Calculated properties

- vacancy-ordered double perovskite Rb2TiCl6 (space group Fm-3m): GW (G0W0 from PBE) theoretical E_g (direct) 4.818 eV
- tetragonal HfO8TiZr2 (space group I-42m): GW (G0W0 from PBE) theoretical E_g (direct) 5.370 eV
- rhombohedral Al3InO6 (space group R3), biaxial ε_∥ = +1.5%, (11-20) plane: HSE06@PBE theoretical E_g (direct) 5.333 eV
- wurtzite CdTe (space group P6_3mc): HSE06@PBE theoretical E_g (direct) 1.498 eV [experiment: CdTe (P63mc): band gap 1.47 eV (film, UV-Vis absorption)]
- cubic Cl3PbRb (space group Pm-3m), at 2 gigapascals: GLLB-SC theoretical E_g (direct) 2.375 eV
- trigonal HgSe2Zn (space group P3m1): PBE0 theoretical E_g (direct) 1.039 eV
- monoclinic Ag3Cl5Na2 (space group C2/m): PBE theoretical E_g (direct) 2.065 eV
- β-LaSc3B4O12 (space group R32): HSE06 theoretical E_g (direct) 6.602 eV
- orthorhombic CSe2 (space group Ima2): PBEsol+D3 theoretical E_g (direct) 1.359 eV
- trigonal CuS2Sc (space group P3m1): GW (G0W0 from LDA) theoretical E_g (direct) 2.646 eV [experiment: smallest direct gap 2.3 eV (optical absorption)]
- Si3Ge2Sn (space group Imm2), -2.4% uniaxial strain along [100], other dimensions held: PBE0 (remark: doubtful: the step to a band edge, which was taken from another method's bands, may not hold here) theoretical E_g (direct) 1.488 eV
- orthorhombic GeO4Sn (space group Cmmm), shear strain of +1.5% between the [010] and [001] directions: PBE0@PBE theoretical E_g (direct) 3.071 eV
- monoclinic BaO6SrTi2 (space group Pm), at 3 gigapascals: PBEsol theoretical E_g (direct) 2.225 eV [experiment: BaO6SrTi2 (alloy, Pm-3m): smallest direct gap 3.96 eV (film, optical transmittance)]
- tetragonal BaGeH2O4 (space group I-42d), fixed SrH2GeO4 cell: HSE06@PBE theoretical E_g (direct) 6.763 eV
- monoclinic GeHfN4Sn2 (space group Cm), +2.25% strain applied along the [100] axis: PBE theoretical E_g (direct) 1.726 eV
- tetragonal FeGa3 (space group P4_2/mnm), biaxial ε_∥ = +2%, (001) plane: PBE theoretical E_g (direct) 0.705 eV